Simulation summary

According to DFT (PBE), Ba2La3Ti3O12 (space group P4/mmm) has an average volume per atom of 14.5 Å³ per atom.
At the r2SCAN meta-GGA level, rocksalt SnP shows an average volume per atom of 21.4 Å³ per atom.
According to r2SCAN+rVV10, monoclinic NaLuO2 (space group No. 15) has an average volume per atom of 12.6 Å³ per atom.
At the r2SCAN meta-GGA level, trigonal CsCrBr2Cl (space group No. 152) shows an average volume per atom of 28.7 Å³ per atom.
According to r2SCAN meta-GGA, Cs2SrCeCl6 (space group R-3m) has an average volume per atom of 36.9 Å³ per atom.
According to r2SCAN meta-GGA, tetragonal Mn2B (space group No. 140) has an average volume per atom of 9.3 Å³ per atom. In experiments on Mn2B (I4/mcm), the volume is 9.29 Å³/atom (diffraction).
At the HSE06 hybrid DFT level, orthorhombic Fe3AlO6 (space group No. 33) shows an average volume per atom of 10.2 Å³ per atom.
At the DFT (PBE) level, cubic Be4O(SO4)3 (space group No. 215) shows an average volume per atom of 17.2 Å³ per atom.
According to r2SCAN+rVV10, tetragonal Na4TiS4 (space group No. 137) (ISPIN = 1) has an average volume per atom of 22.5 Å³ per atom.
At the r2SCAN meta-GGA level, tetragonal Zr2Co2PbTe (space group No. 122) shows an average volume per atom of 19.0 Å³ per atom.
According to r2SCAN meta-GGA, monoclinic NaLiGeO3 (space group No. 7) has an average volume per atom of 12.2 Å³ per atom.
At the r2SCAN meta-GGA level, orthorhombic CeIr4PtSi2 (space group No. 71) shows an average volume per atom of 16.0 Å³ per atom.
At the r2SCAN+U level, rhombohedral CrWCl6 (space group No. 146) shows an average volume per atom of 22.9 Å³ per atom.
At the r2SCAN+rVV10 level, K2MnPdI6 (space group P21/c) shows an average volume per atom of 35.7 Å³ per atom.
At the r2SCAN+D4 level, rhombohedral Au3AsSe (space group No. 160) shows an average volume per atom of 22.4 Å³ per atom.
According to r2SCAN+rVV10, monoclinic Au2PS2 (space group No. 12) has an average volume per atom of 21.9 Å³ per atom.
According to r2SCAN+rVV10, trigonal NaNb2S4 (space group No. 156) has an average volume per atom of 19.2 Å³ per atom.
According to r2SCAN+U, monoclinic Fe4PdF15 (space group No. 5) has an average volume per atom of 12.6 Å³ per atom.
At the r2SCAN+rVV10 level, orthorhombic Cs2SrBr4 (space group No. 55) shows an average volume per atom of 42.1 Å³ per atom.
According to r2SCAN+U, monoclinic MnFeF6 (space group No. 14) has an average volume per atom of 12.9 Å³ per atom.
According to r2SCAN+U, rhombohedral CrMoCl6 (space group No. 146) has an average volume per atom of 23.3 Å³ per atom.
At the r2SCAN+rVV10 level, monoclinic MnNi (space group No. 12) shows an average volume per atom of 11.9 Å³ per atom. In the lab, MnNi (P4/mmm) shows a volume of 11.89 Å³/atom (diffraction).
At the r2SCAN+rVV10 level, orthorhombic SrBiO2Cl (space group No. 63) shows an average volume per atom of 19.6 Å³ per atom.
According to DFT (PBE), Cu2B2S3 (space group P31m) has an average volume per atom of 15.1 Å³ per atom.
At the r2SCAN meta-GGA level, monoclinic VSO4·H2O (space group No. 15) shows an average volume per atom of 10.2 Å³ per atom.
According to r2SCAN meta-GGA, tetragonal Mn3As2 (space group No. 129) has an average volume per atom of 20.5 Å³ per atom.
At the r2SCAN+rVV10 level, monoclinic Ti2WO7 (space group No. 11) shows an average volume per atom of 11.7 Å³ per atom.
At the r2SCAN+D4 level, (AsBr2Cl2)(BrCl2) (space group P21212) shows an average volume per atom of 34.0 Å³ per atom.
According to DFT (PBE), cubic Lu3AuN (space group No. 221) has an average volume per atom of 19.9 Å³ per atom.
At the r2SCAN+U level, monoclinic SrCaFe2O5 (space group No. 9) shows an average volume per atom of 13.0 Å³ per atom.
According to r2SCAN meta-GGA, rhombohedral Ni(SH)2 (space group No. 148) has an average volume per atom of 15.3 Å³ per atom.
At the r2SCAN meta-GGA level, Na2NiS2 (space group Ibam) shows an average volume per atom of 19.8 Å³ per atom.